Computed values

Formula, Symmetry, Case, experiment, Method, Remark, Bulk modulus [GPa]
TiMg2GeO6, "R3, #146", -, -, rigid-ion Morse (force field), -, 183
zinc blende gallium(III) antimonide, -, -, "bulk modulus 56.2 GPa (300 K, from elastic constants)", DFT-PBEsol, -, 52
hafnium tungsten oxide HfWO5, "Pmc21, #26", -, -, PET-OMAD-S (machine-learned potential), -, 44
TaCs2PAs, "Immm, #71", -, -, SevenNet-l3i5 (machine-learned potential), doubtful: it relaxed to a cell whose proportions differ from the given one's by over 8%, 15
ScInAl2Se6, R3, -, -, DFT-PBEsol, -, 73
Co-Pt-Ni compound CoPtNi2, "P4mm, #99", -, -, EAM (force field), -, 184
Zr2N2O, "I4/mmm, #139", -, -, DFT-PBEsol, -, 157
ZnHgSiS4, "I-4, #82", constrained to the HgZnSiSe4 lattice, -, DFT-PBE, -, 23
GaBi (gallium bismide), "P63/mmc, #194", -, -, DFT-PBE, -, 44
Fe-Rh-Co compound Fe4RhCo3, "P4/mmm, #123", -, -, DFT-PBEsol, -, 220
wurtzite InN, P63mc, -, "bulk modulus 125.5 GPa (wurtzite, fitted with unusually high pressure derivative 12.7, angle-dispersive X-ray diffraction)", DFT-PBE, -, 122
fluorite calcium difluoride, -, -, "bulk modulus 88 GPa (cubic, polycrystal, 293 K)", SevenNet-0 (machine-learned potential), -, 74
tantalum niobium nitride TaNbN2, "P-6m2, #187", -, -, PET-OMat-S (machine-learned potential), -, 332
Hg3SeTe2, Imm2, -, -, DFT (LDA), -, 50
indium gallium aluminum phosphide InGaAlP3, "P3m1, #156", -, -, DFT-PBEsol, -, 78
GaBP2, "P3m1, #156", -, -, PET-MAD-S 1.6 (machine-learned potential), -, 112
C15 Al2Sc, "Fd-3m, #227", -, -, PET-OMat-S (machine-learned potential), -, 88
hafnium cobalt nickel silicide HfCoNiSi2, "I-4m2, #119", -, -, PET-OMat-S (machine-learned potential), -, 179
indium gallium nitride In2Ga3N5, "R3m, #160", -, -, PET-MAD-S 1.6 (machine-learned potential), -, 163
Ge3C, Cm, -, -, PET-OMat-S (machine-learned potential), -, 85
fcc iridium, -, -, bulk modulus 370 GPa (fcc), DFT-PBE, -, 354
hafnium niobium silicide Hf3NbSi8, "C222, #21", -, -, PET-OMat-S (machine-learned potential), -, 143
Pb2Mg3As2O2, I4/mmm, -, -, MACE-MPA-0 (machine-learned potential), -, 60
tungsten titanium silicide WTi3Si4, "Pm, #6", -, -, PET-OMat-S (machine-learned potential), -, 164
cubic LN, -, -, "LiNbO3 (R3c): bulk modulus 115.4 GPa (single crystal, 298 K, constant E, Reuss value from measured single-crystal elastic constants)", DFT-PBEsol, -, 196
SnSiO4, Pnc2, -, -, MACE-MPA-0 (machine-learned potential), -, 136
dhcp Al, P63/mmc, -, "Al (Fm-3m): bulk modulus 76 GPa (polycrystal, average value)", MEAM (force field), -, 79
tantalum niobium carbide TaNb3C4, "Pm-3m, #221", -, -, DFT-PBEsol, -, 329
indium gallium aluminum antimonide InGa2AlSb4, "R3m, #160", -, -, DFT-PBEsol, -, 49
PtIrGeSi, "Pm, #6", -, -, PET-OMAD-S (machine-learned potential), -, 185
GeSiO4, F-43m, -, -, DFT-PBEsol, -, 132
yttrium indium nitride Y3In4N7, "C2/m, #12", -, -, PET-OMat-S (machine-learned potential), -, 151